DFT results

DFT-PBEsol predicts that Rh₄Zr₄Sb₃As [P4̄3m] has a lowest optical phonon at the zone centre (negative if imaginary) of 115.0 cm⁻¹. DFT-r2SCAN predicts that an atomically thin sheet of ScAlCl₆ (scandium aluminum chloride) (in-plane strain: +1.5%, biaxial) has an ionization potential of 8.48 eV. DFT-HSE06 predicts that lanthanum manganite [P4/mbm] has a calculated band gap of 0.00 eV. Experimentally, LaMnO3 (Jahn-Teller distorted perovskite, Pnma) has a band gap of 1.5 eV (single crystal, reflectance with Kramers-Kronig analysis). PET-OMAD-S (machine-learned potential) predicts that Ga₂Y₃SiGe [Cm] has a volume of 21.2 Å³ per atom. DFT-r2SCAN gives the W-Co-Al compound WCo₂Al₃ [P4/mmm] a density of 8.432 g/cm³, a mean distance to the nearest neighbour of 2.486 Å, a lattice constant a of 2.770 Å and a mean distance from the W site to its 12 nearest neighbours of 2.797 Å. r2SCAN+rVV10 predicts that TiNb5NiPt [Pmm2] (remark: doubtful: it includes the strain energy of another functional's geometry) has an energy of formation of -0.31 eV per atom. DFT-PBEsol predicts that Hf₄AuCdC₂ (hafnium gold cadmium carbide) [P6̄m2] has a volume of 16.5 Å³ per atom. DFT-PBEsol gives Mo3Co3Ag2 [Pmm2] an energy of formation of 0.50 eV per atom. DFT-HSE06 gives the Fe-Co-Pt-Au compound FeCoPtAu₅ [Pmm2] an energy of formation of -0.06 eV per atom. mBEEF predicts that Sr2PtNiO6 [R-3] (remark: doubtful: it includes the strain energy of another functional's geometry) has an energy of formation of -1.71 eV per atom. DFT-r2SCAN gives Mn₆FeInO₂ (manganese iron indium oxide) [Fm3̄m] ((001) in-plane biaxial strain of -1.2%) a density of 6.507 g/cm³, a mean distance to the nearest neighbour of 2.202 Å, a shortest distance from In to its first shell of neighbours of 2.864 Å, a longest distance from In to its first shell of neighbours of 2.896 Å and a strain normal to the (001) plane of 1.012 %. DFT-r2SCAN gives Pt₅NiPdSi₂ (platinum nickel palladium silicide) [I4̄m2] ((001) in-plane biaxial strain of +0.5%) a volume of 15.9 Å³ per atom.